DFT results

Crystal & Symmetry & Case & Method & Remark & Result & experiment \\
\hline
Co$_3$NiGeSi$_3$ & Pm, No. 6 & - & PET-OMat-S (machine-learned potential) & - & formation energy -0.4 eV per atom & - \\
Hf2CN & R-3m & neutral N vacancy, 28-atom cell, from the pure elements & rev-vdW-DF2 & doubtful: it includes the strain energy of another functional's geometry & formation enthalpy 3.8 eV & - \\
GeSb$_2$SeTe$_3$ & - & $\mathrm{Vac_{Te}}^{0}$ center (next to 3 Ge and 3 Sb) in a sheet, periodic cell with 28 atoms & PBE0@PBE & - & theoretical maximum bandgap in the neighbourhood of the Fermi energy 1.196 eV; theoretical energy of the lowest unoccupied state relative to the highest occupied state 1.196 eV & - \\
TcO2 & P21/c & - & PBEsol & - & lattice parameter a 5.436 angstrom; lattice parameter b 4.750 angstrom; lattice constant c 5.497 angstrom; density 6.921 g/cm3; average nearest-neighbour interatomic distance 1.941 angstrom; β (conventional cell) 118.5 ° & a = 5.689, b = 4.755, c = 5.519 Å (neutron powder diffraction, on the paper's own axes), density 6.9 g/cm³ \\
ordered InP$_{0.5}$As$_{0.5}$ & P$\bar{4}$m2, No. 115 & $\mathrm{Vac_{As}}^{0}$ center, 32-atom cell, μ$_i$ = μ$_i$(pure element) & PET-OMat-S (machine-learned potential) & - & formation enthalpy 2.1 eV & - \\
LiBO2 & I-42d & Zn substituting for B, 25% Zn & PBEsol & - & lattice parameter a 4.201 angstrom; lattice constant c 7.415 angstrom; average distance from the dopant site to its 4 nearest neighbors 1.897 angstrom; relative change in volume per atom 14.03 % & - \\
CaF2-type cobalt disilicide (111) & - & t$_{film}$ = 12.3 Å & PBEsol & - & γ$_{surf}$ 1.7 J m⁻² & - \\
LiGaGe (11$\bar{2}$0) & P6$_3$mc, No. 186 & t$_{film}$ = 4.2 Å & SCAN & - & EA 3.5 eV & - \\
Ag$_6$AsNO$_8$ & P23, No. 195 & - & r2SCAN & doubtful & near-Fermi-level density of states (DOS, window half-width ≈ 0.4 eV) 0.057 states/eV per atom & - \\
L10 NiFe (101) & - & t$_{film}$ = 10.1 Å & RPBE & - & electron work function 4.6 eV & - \\
Sn$_2$Si$_5$ & R3m, No. 160 & $\mathrm{Sb_{Sn}}$ center (site 1 of 4), on 1 of 12 sublattice sites & PBEsol & - & ΔE$_{sub}$ 0.5 eV & - \\
C54 titanium digermanide (100) & - & t$_{film}$ = 6.2 Å & rev-vdW-DF2 & - & theoretical band gap 0.0 eV & bulk TiGe2 (Fddd): band gap 0 eV (metallic, no gap) \\
lead(II) fluoride (PbF$_2$) & P2$_1$2$_1$2$_1$, No. 19 & (001) slab, t$_{film}$ = 8.0 Å & PBEsol & - & EA 2.0 eV & - \\
ordered W$_{0.5}$Mo$_{0.5}$Si$_2$ & C2/m, No. 12 & - & PBE & - & shortest interatomic distance d$_{min}$ 2.600 angstrom & - \\
wurtzite boron nitride & - & - & PBEsol & - & average volume per atom 6 A^3/atom & BN (F-43m): volume 5.91 Å³/atom (diffraction) \\
hexagonal zinc sulphide & - & - & PBEsol & - & lattice parameter a 3.783 angstrom; lattice constant c 6.211 angstrom; density 4.203 g/cm3; average nearest-neighbour interatomic distance 2.320 angstrom; shortest interatomic distance d$_{min}$ 2.320 angstrom & a = 3.823, c = 6.256 Å (2H wurtzite, pure end member of linear composition fit), density 4.09 g/cm³ (wurtzite 2H, X-ray density) \\
silver(I,III) oxide (AgO) & - & (101) surface slab, film thickness ~8 Å & PBEsol & - & lattice parameter a 3.227 angstrom; lattice parameter b 6.357 angstrom; average nearest-neighbour interatomic distance 2.044 angstrom; thickness between the outermost atoms 6.577 angstrom & - \\
PdAu (100) & P4/nmm, No. 129 & t$_{film}$ = 7.2 Å & revPBE & - & theoretical band gap 0.0 eV & - \\
gamma-gallium(II) selenide & - & 2D slab, N = 2 layers & PBE+D3(BJ) & - & ionization energy 5.5 eV & GaSe (P-6m2): ionisation energy 5.4 eV (ultraviolet photoemission in ultrahigh vacuum) \\
In$_2$GaAlN$_4$ & P3m1, No. 156 & - & PBE & - & lattice parameter a 3.366 angstrom; lattice constant c 11.06 angstrom; density 5.851 g/cm3; average nearest-neighbour interatomic distance 1.992 angstrom; shortest interatomic distance d$_{min}$ 1.877 angstrom & - \\
BAlN$_2$ (11$\bar{2}$0) & P3m1, No. 156 & t$_{film}$ = 5.7 Å & HSE06 & - & theoretical minimum direct band gap 3.449 eV & - \\
Cs$_4$Sn$_3$PbF$_{12}$ & Im$\bar{3}$m, No. 229 & - & PBE & - & effective mass of electrons 0.34 mₑ & - \\
AgBi$_2$S$_3$Br (010) & P2$_1$/m, No. 11 & t$_{film}$ = 10.0 Å & rSCAN & doubtful: it includes the strain energy of another functional's geometry & γ$_{surf}$ 0.4 J m⁻² & - \\
Re$_3$MoSb$_2$S$_4$ & Pm, No. 6 & - & MACE-MPA-0 (machine-learned potential) & - & transverse wave speed c$_T$ in a polycrystalline solid 2.200 km s⁻¹; elastic Debye temperature θ$_D$ 273.6 K & - \\
Sn$_9$Pb$_3$O$_{16}$ & C222, No. 21 & - & PBEsol & doubtful: the gap is so narrow that the bands may be inverted & effective mass of electrons 0.25 mₑ & - \\
tantalum digermanide (TaGe$_2$) & - & (0001) surface slab, around 9 angstroms thick, outermost germanium swapped out for silicon & PBE & - & electron work function 4.3 eV & - \\
HgSe & P3221 & (10-10) surface, 12.4 Å film & SCAN & - & ionization energy 6.0 eV & HgSe (F-43m): ionisation energy 5.8 eV (photoelectric threshold) \\
WMoTe4 & Pmn21 & sheet, 1 layer & PBE+D3(BJ) & - & formation energy 0.0 eV per atom & - \\
orthorhombic SnGeSc4Te8 & C222 & - & AM05 & doubtful: the gap is so narrow that the bands may be inverted & effective mass of electrons 0.43 mₑ & - \\
Pb$_3$S$_2$Se (11$\bar{2}$0) & P$\bar{3}$m1, No. 164 & t$_{film}$ = 6.3 Å & PBEsol & - & electron work function 4.2 eV & - \\
Li$_3$PS$_2$Se$_2$ (100) & P$\bar{4}$2$_1$m, No. 113 & t$_{film}$ = 12.3 Å & PBE & - & ionization energy 5.9 eV & - \\
HfZrSiGeO$_8$ & I$\bar{4}$, No. 82 & substitutional vanadium impurity at the zirconium site, on 1 of 4 sublattice sites & r2SCAN & - & theoretical maximum bandgap in the neighbourhood of the Fermi energy 1.322 eV; theoretical energy of the lowest unoccupied state relative to the highest occupied state 1.322 eV & - \\